When RhTa (space group P2₁/m) is calculated with DFT-PBEsol (remark: without LO-TO splitting), the ω_max(Γ) is 212 1/cm.
When AuNbRhZn (space group I4̄m2) is calculated with PET-OMat-S (machine-learned potential) (remark: without LO-TO splitting), the ω_max(Γ) is 194 1/cm.
When Hf₆NO (space group R3̄) is calculated with DFT-r2SCAN (remark: without LO-TO splitting), the ω_max(Γ) is 535 1/cm.
We ran PET-OMAD-S+D3(BJ) (machine-learned potential) on C₁₈H₁₀S₂ (space group P2₁/c) (remark: without LO-TO splitting) and found that its ω_max(Γ) is 3101 1/cm.
When Al₈PdPt₃ (space group Pm3̄m) is calculated with SevenNet-l3i5 (machine-learned potential) (remark: without LO-TO splitting), the ω_max(Γ) is 262 1/cm.
We ran PET-OMat-S (machine-learned potential) on Ti4Mn (space group I4/m) (remark: without LO-TO splitting) and found that its ω_max(Γ) is 289 1/cm.
We ran SevenNet-0 (machine-learned potential) on CuLa₃PbS₇ (space group P6₃) (remark: without LO-TO splitting) and found that its ω_max(Γ) is 304 1/cm.
We ran DFT-r2SCAN on Ga₂Pt₂Zn (space group P3̄m1) (remark: without LO-TO splitting) and found that its ω_max(Γ) is 222 1/cm.
When C₄OV₄W (space group R3̄m) is calculated with DFT-PBEsol (remark: without LO-TO splitting), the ω_max(Γ) is 714 1/cm.
We ran PET-OMat-S (machine-learned potential) on BaSrZn4O6 (space group C2/m) (remark: without LO-TO splitting) and found that its ω_max(Γ) is 496 1/cm.
We ran SevenNet-l3i5 (machine-learned potential) on Mg2LaTaO6 (space group R-3) (remark: without LO-TO splitting) and found that its ω_max(Γ) is 736 1/cm.
We ran DFT-HSE06 on AlCoRuTi (space group Pmmm) (remark: without LO-TO splitting) and found that its ω_max(Γ) is 399 1/cm.
When CsGeI₆Sb (space group P312) is calculated with DFT-PBEsol (remark: without LO-TO splitting), the ω_max(Γ) is 166 1/cm.
When AlCuIrNi (space group Pmmm) is calculated with DFT-HSE06 (remark: without LO-TO splitting), the ω_max(Γ) is 366 1/cm.
When AlFeSn (space group I4mm) is calculated with PET-OMat-S (machine-learned potential) (remark: without LO-TO splitting), the ω_max(Γ) is 338 1/cm.
We ran DFT-PBEsol on CoIr (space group Pm3̄m) (remark: not the ground state; without LO-TO splitting) and found that its ω_max(Γ) is 241 1/cm.
We ran MACE-MPA-0 (machine-learned potential) on Ge₂In₄La₂Ni (space group I4/mmm) (remark: without LO-TO splitting) and found that its ω_max(Γ) is 178 1/cm.
When gray As (+2.4% biaxial strain in the (0001) plane, other dimensions held) is calculated with rev-vdW-DF2 (remark: without LO-TO splitting), the ω_max(Γ) is 228 1/cm. In experiments on unstrained As (R-3m), the highest zone-centre phonon is 257 cm⁻¹ (A1g mode, crystalline As, Raman spectroscopy).
When Np (space group P4/nmm) (+3.6% biaxial strain in the (001) plane, other dimensions held) is calculated with SOGGA11 (remark: without LO-TO splitting), the ω_max(Γ) is 146 1/cm.
We ran SevenNet-l3i5 (machine-learned potential) on Cr₂InLuO₈ (space group P3̄m1) (remark: without LO-TO splitting) and found that its ω_max(Γ) is 1016 1/cm.
We ran DFT-PBEsol on CaCo₅ (space group P6/mmm) (remark: without LO-TO splitting) and found that its ω_max(Γ) is 289 1/cm.
When Co₂Ge₂Np (space group I4/mmm) is calculated with PET-OMat-S (machine-learned potential) (remark: without LO-TO splitting), the ω_max(Γ) is 289 1/cm.
When InGa3PNSb2 (space group Pmm2) is calculated with PET-OMAD-S (machine-learned potential) (remark: without LO-TO splitting), the ω_max(Γ) is 396 1/cm.
We ran rigid-ion Morse (force field) on ZrGe2O6 (space group P-31m) (remark: without LO-TO splitting) and found that its ω_max(Γ) is 913 1/cm.
When Co₃FeTi₄ (space group P4/mmm) is calculated with EAM (force field) (remark: without LO-TO splitting), the ω_max(Γ) is 271 1/cm.
We ran DFT-PBEsol on O₂Si (space group P4₂/mnm) (on the lattice of GeO2) (remark: without LO-TO splitting) and found that its ω_max(Γ) is 732 1/cm. As measured, unstrained O2Si (P3221) has a highest zone-centre phonon of 1157 cm⁻¹ (1.5 K, infrared reflectivity fit).
When CdS₅Sr₄ (space group I4/mmm) is calculated with DFT-PBEsol (remark: without LO-TO splitting), the ω_max(Γ) is 320 1/cm.
We ran PET-OMat-S (machine-learned potential) on Al₂As₃In₂Sb (space group R3m) (remark: without LO-TO splitting) and found that its ω_max(Γ) is 343 1/cm.
When Li₃O₄P (space group Pnma) (+2% biaxial strain in the (010) plane) is calculated with DFT-PBEsol (remark: without LO-TO splitting), the ω_max(Γ) is 1114 1/cm. When unstrained Li3O4P (Pnma) is measured, the highest zone-centre phonon is 1153 cm⁻¹ (powder, infrared absorption).
When H₈NO₂PSi₂ (space group P2₁/c) is calculated with r2SCAN+D3(BJ)-ATM (remark: without LO-TO splitting), the ω_max(Γ) is 3108 1/cm.
When As₃CsHg₂Mg₂ (space group Pmmm) is calculated with SevenNet-l3i5 (machine-learned potential) (remark: without LO-TO splitting), the ω_max(Γ) is 231 1/cm.
We ran MACE-MPA-0 (machine-learned potential) on HfMg₃Pt₆Ti₂ (space group Cmmm) (remark: doubtful: it relaxed to a cell whose proportions differ from the given one's by over 8%; without LO-TO splitting) and found that its ω_max(Γ) is 274 1/cm.